First-principles data

We ran DFT-PBEsol on ordered PtGe0.5Si0.5 in P2_1/m (-0.5% biaxial strain in the (001) plane) and found that its a-axis length is 5.624 Å, its b-axis length is 3.618 Å, its lattice parameter c is 6.067 Å, its mass density is 13.21 g cm⁻³, its nearest-neighbor distance averaged over all atoms is 2.437 Å and its minimum first-shell distance around Pt is 2.402 Å.
When ScInGa2N4 in Pm is calculated with DFT-PBEsol, the a-axis length is 5.339 Å, the b-axis length is 3.336 Å, the lattice parameter c is 5.842 Å, the mass density is 5.670 g cm⁻³, the nearest-neighbor distance averaged over all atoms is 1.989 Å and the lattice angle β of the conventional cell is 90.23 degrees.
When Ni2PAsS2 in P2_1 (-2% biaxial strain in the (001) plane) is calculated with DFT-PBE, the a-axis length is 5.516 Å, the b-axis length is 5.519 Å, the lattice parameter c is 5.715 Å, the mass density is 5.485 g cm⁻³, the nearest-neighbor distance averaged over all atoms is 2.238 Å and the minimum first-shell distance around As is 2.302 Å.
We ran DFT (r2SCAN) on ordered Si0.5Ge0.5 in I2_12_12_1 and found that its a-axis length is 5.548 Å, its b-axis length is 5.548 Å, its lattice parameter c is 11.10 Å, its mass density is 3.918 g cm⁻³ and its nearest-neighbor distance averaged over all atoms is 2.382 Å.
We ran DFT-PBE on MoAl5 in R-3c and found that its a-axis length is 4.950 Å, its lattice parameter c is 26.31 Å, its mass density is 4.119 g cm⁻³ and its nearest-neighbor distance averaged over all atoms is 2.728 Å. In experiments on it, a = 4.951, c = 26.23 Å (diffraction). In experiments on MoAl5 (phase not stated), the density is 3.981 g/cm³ (X-ray).
We ran DFT-PBEsol on EuCdZnP2 in P3m1 (+3% biaxial strain in the (11-20) plane) and found that its a-axis length is 4.234 Å, its lattice parameter c is 7.057 Å, its mass density is 6.088 g cm⁻³, its nearest-neighbor distance averaged over all atoms is 2.607 Å, its minimum first-shell distance around Zn is 2.481 Å and its longest Zn bond length in the first coordination shell is 2.823 Å.
We ran DFT-PBEsol on SrPbZr2O6 in Pmm2 and found that its a-axis length is 4.113 Å, its b-axis length is 8.260 Å, its lattice parameter c is 4.215 Å, its mass density is 6.648 g cm⁻³ and its nearest-neighbor distance averaged over all atoms is 2.145 Å.
When Cs2BaPbCl6 in P4/mmm (at 6 GPa) is calculated with DFT-PBE, the a-axis length is 5.521 Å, the lattice parameter c is 11.02 Å, the mass density is 4.068 g cm⁻³, the nearest-neighbor distance averaged over all atoms is 2.953 Å, the minimum first-shell distance around Pb is 2.685 Å and the longest Pb bond length in the first coordination shell is 2.761 Å.
When Mg3CdZn2O6 in P3m1 (at 7.5 GPa) is calculated with DFT-PBEsol, the a-axis length is 3.000 Å, the lattice parameter c is 14.83 Å, the mass density is 5.920 g cm⁻³, the nearest-neighbor distance averaged over all atoms is 2.105 Å, the minimum first-shell distance around Cd is 2.287 Å and the longest Cd bond length in the first coordination shell is 2.291 Å.
When MnFe2 in Fmmm (-3% biaxial strain in the (001) plane) is calculated with DFT-PBEsol, the a-axis length is 2.678 Å, the b-axis length is 3.794 Å, the lattice parameter c is 12.14 Å, the mass density is 8.975 g cm⁻³, the nearest-neighbor distance averaged over all atoms is 2.322 Å and the minimum first-shell distance around Mn is 2.322 Å.
When L10 NiFe in P4/mmm (at 10 GPa) is calculated with DFT-PBEsol, the a-axis length is 2.429 Å, the lattice parameter c is 3.495 Å, the mass density is 9.227 g cm⁻³, the nearest-neighbor distance averaged over all atoms is 2.429 Å, the minimum first-shell distance around Ni is 2.429 Å and the longest Ni bond length in the first coordination shell is 2.450 Å. Experiment gives NiFe (tetrataenite, P4/mmm) at ambient pressure a density of 8.275 g/cm³ (calculated from cell). Experiment gives NiFe (tetrataenite, tetraauricupride type, P4/mmm) at ambient pressure a = 2.533, c = 3.582 Å (primitive tetragonal cell, Z=1).
When WAl4 in Cm (+0.5% biaxial strain in the (010) plane) is calculated with DFT-PBE, the a-axis length is 5.305 Å, the b-axis length is 17.77 Å, the lattice parameter c is 5.269 Å, the mass density is 5.942 g cm⁻³, the nearest-neighbor distance averaged over all atoms is 2.631 Å and the minimum first-shell distance around W is 2.563 Å. When unstrained WAl4 (Cm) is measured, the density is 6.04 g/cm³ (X-ray).
We ran DFT-PBE on ordered Sn0.5Si0.5O2 in P-3m1 and found that its a-axis length is 5.584 Å, its lattice parameter c is 9.936 Å, its mass density is 2.609 g cm⁻³ and its nearest-neighbor distance averaged over all atoms is 1.742 Å.
When PbGeO2 in Cm (at 8 GPa) is calculated with rev-vdW-DF2, the a-axis length is 4.757 Å, the b-axis length is 4.668 Å, the lattice parameter c is 10.69 Å, the mass density is 8.733 g cm⁻³, the nearest-neighbor distance averaged over all atoms is 2.012 Å and the minimum first-shell distance around Ge is 1.917 Å.
We ran DFT (r2SCAN) on PbSiGe2 in P3m1 (-0.75% uniaxial strain along [0001]) and found that its a-axis length is 4.186 Å, its lattice parameter c is 13.76 Å, its mass density is 6.052 g cm⁻³, its nearest-neighbor distance averaged over all atoms is 2.495 Å, its minimum first-shell distance around Si is 2.380 Å and its longest Si bond length in the first coordination shell is 2.685 Å.
We ran DFT-PBE on Ta2WCN2 in Amm2 (+1.5% uniaxial strain along [010]) and found that its a-axis length is 2.898 Å, its b-axis length is 9.324 Å, its lattice parameter c is 5.156 Å, its mass density is 13.96 g cm⁻³, its nearest-neighbor distance averaged over all atoms is 2.074 Å and its minimum first-shell distance around Ta is 2.179 Å.
When Ga4TeSe2S in P3m1 (-1.5% biaxial strain in the (0001) plane) is calculated with PBE+D3(BJ), the a-axis length is 3.762 Å, the lattice parameter c is 16.03 Å, the mass density is 5.042 g cm⁻³, the nearest-neighbor distance averaged over all atoms is 2.463 Å, the minimum first-shell distance around S is 2.403 Å and the longest S bond length in the first coordination shell is 2.403 Å.
We ran DFT-PBEsol on MoGeSi in I4mm and found that its a-axis length is 3.245 Å, its lattice parameter c is 8.010 Å, its mass density is 7.742 g cm⁻³, its nearest-neighbor distance averaged over all atoms is 2.618 Å, its minimum first-shell distance around Mo is 2.622 Å and its longest Mo bond length in the first coordination shell is 2.737 Å.
When Bi2FeAlO6 in R3 is calculated with DFT-PBEsol, the a-axis length is 5.486 Å, the lattice parameter c is 13.59 Å, the mass density is 8.393 g cm⁻³ and the nearest-neighbor distance averaged over all atoms is 2.001 Å.
When wurtzite MgTe in P6_3mc (+2% uniaxial strain along [1-100]) is calculated with DFT-PBEsol, the a-axis length is 4.621 Å, the lattice parameter c is 7.373 Å, the mass density is 3.755 g cm⁻³, the nearest-neighbor distance averaged over all atoms is 2.792 Å, the minimum first-shell distance around Mg is 2.792 Å and the longest Mg bond length in the first coordination shell is 2.802 Å. Measurements on unstrained MgTe (hexagonal, P63mc) find a density of 3.86 g/cm³. Measurements on unstrained MgTe (wurtzite, P63mc) find a = 4.54, c = 7.39 Å (298 K).
When SnSi2Ge3 in Cm is calculated with DFT-PBE, the a-axis length is 7.099 Å, the b-axis length is 12.30 Å, the lattice parameter c is 7.107 Å, the mass density is 4.456 g cm⁻³, the nearest-neighbor distance averaged over all atoms is 2.458 Å and the lattice angle β of the conventional cell is 109.4 degrees.
We ran DFT (r2SCAN) on ordered Ge0.25Si0.75O2 in C2 (-1.6% uniaxial strain along [010]) and found that its a-axis length is 7.074 Å, its b-axis length is 6.938 Å, its lattice parameter c is 6.924 Å, its mass density is 2.784 g cm⁻³, its nearest-neighbor distance averaged over all atoms is 1.626 Å and its minimum first-shell distance around O is 1.611 Å.
We ran DFT-PBE on SrRuO3 in I4/mcm and found that its a-axis length is 5.554 Å, its lattice parameter c is 8.031 Å, its mass density is 6.346 g cm⁻³, its nearest-neighbor distance averaged over all atoms is 2.113 Å, its minimum first-shell distance around Sr is 2.569 Å and its longest Sr bond length in the first coordination shell is 3.072 Å. Experiment gives SrRuO3 (orthorhombic perovskite, Pnma) a density of 6.518 g/cm³.
We ran DFT-PBE on ZnNiPCl in I-4m2 and found that its a-axis length is 4.629 Å, its lattice parameter c is 12.74 Å, its mass density is 4.635 g cm⁻³, its nearest-neighbor distance averaged over all atoms is 2.358 Å, its minimum first-shell distance around Zn is 2.338 Å and its longest Zn bond length in the first coordination shell is 2.734 Å.
When La2GaAlO6 in P4/mmm is calculated with DFT-PBEsol, the a-axis length is 3.819 Å, the lattice parameter c is 7.640 Å, the mass density is 7.012 g cm⁻³ and the nearest-neighbor distance averaged over all atoms is 2.049 Å.
When MgCdZn2O4 in Pm (+1.2% uniaxial strain along [010]) is calculated with DFT-PBE, the a-axis length is 5.424 Å, the b-axis length is 3.401 Å, the lattice parameter c is 5.838 Å, the mass density is 5.111 g cm⁻³, the nearest-neighbor distance averaged over all atoms is 2.021 Å and the minimum first-shell distance around Mg is 1.966 Å.
We ran DFT-PBEsol on Ga5Al3N8 in Cm (+2% uniaxial strain along [001]) and found that its a-axis length is 10.30 Å, its b-axis length is 6.282 Å, its lattice parameter c is 7.637 Å, its mass density is 5.052 g cm⁻³, its nearest-neighbor distance averaged over all atoms is 1.918 Å and its minimum first-shell distance around Ga is 1.932 Å.
We ran DFT-PBEsol on Ti2CSi in R-3m and found that its a-axis length is 3.024 Å, its lattice parameter c is 19.29 Å, its mass density is 4.428 g cm⁻³, its nearest-neighbor distance averaged over all atoms is 2.248 Å, its minimum first-shell distance around C is 2.099 Å and its longest C bond length in the first coordination shell is 2.099 Å.
We ran DFT-PBEsol on MgZn2O3 in Cc and found that its a-axis length is 9.740 Å, its b-axis length is 5.623 Å, its lattice parameter c is 6.141 Å, its mass density is 4.741 g cm⁻³, its nearest-neighbor distance averaged over all atoms is 1.969 Å and its lattice angle β of the conventional cell is 122.2 degrees.
We ran DFT (r2SCAN) on LaLuAl2O6 in P-3m1 (at 6 GPa) and found that its a-axis length is 3.490 Å, its lattice parameter c is 11.36 Å, its mass density is 6.427 g cm⁻³, its nearest-neighbor distance averaged over all atoms is 1.922 Å, its minimum first-shell distance around Lu is 2.228 Å and its longest Lu bond length in the first coordination shell is 2.228 Å.
When In2GeGa2Te5 in R3m (-1.5% biaxial strain in the (0001) plane) is calculated with DFT-PBEsol, the a-axis length is 4.177 Å, the lattice parameter c is 52.20 Å, the mass density is 6.820 g cm⁻³, the nearest-neighbor distance averaged over all atoms is 2.951 Å, the minimum first-shell distance around Te is 2.876 Å and the longest Te bond length in the first coordination shell is 3.076 Å.
When FeSe in P6_3/mmc (-0.75% uniaxial strain along [1-100]) is calculated with DFT-PBEsol, the a-axis length is 3.711 Å, the lattice parameter c is 4.910 Å, the mass density is 7.606 g cm⁻³, the nearest-neighbor distance averaged over all atoms is 2.461 Å, the minimum first-shell distance around Fe is 2.455 Å and the longest Fe bond length in the first coordination shell is 2.478 Å. Measurements on unstrained FeSe (NiAs type, P63/mmc) find a = 3.64, c = 5.96 Å. Measurements on unstrained FeSe (hexagonal, P63/mmc) find a density of 6.7 g/cm³ (298 K).